With r2SCAN+rVV10, we obtain for Ca3Sn4S7 in Imm2, orthorhombic a calculated minimum vertical gap between the valence and conduction bands of 1.02 eV. Calculations on SrSbF5 in Pbcm, orthorhombic with r2SCAN meta-GGA yield a volume of 15.5 A^3/atom. When it is measured, the volume is 15.55 Å³/atom (diffraction). Calculations on the (1 1 0) facet of AgSc4InS8 in F-43m, cubic with the study of adsorption in HSE06+D4 (starting from r2SCAN's structures) yield a HSE06-D4 adsorption energy of CO of -0.71 eV. Calculations on SrHg2F6 in P-3m1, trigonal (metal: Mg) with r2SCAN meta-GGA yield a lower limit of the electrochemical stability window vs. Mg of 3.63 V and a Mg capacity of the first reduction step of 89 mAh/g. Calculations on ScHfF7 in Cmmm, orthorhombic with r2SCAN meta-GGA yield a density of 4.77 g/cm³ and an atomization energy per atom of 5.96 eV atom⁻¹. Calculations on epsilon-HfH2 in I4/mmm, tetragonal with r2SCAN meta-GGA yield an E_f of -0.53 eV atom⁻¹. Experimentally, it has a formation enthalpy of -133 kJ/mol (298 K). Calculations on SiO2: α-quartz with 1 N and 1 O added, in charge state −2, structure 25f4a2 with r2SCAN meta-GGA yield a net change in energy since the start of -0.68 eV. With r2SCAN meta-GGA, we obtain for LaRhSi in I4_1md, tetragonal a volume of 21.8 A^3/atom.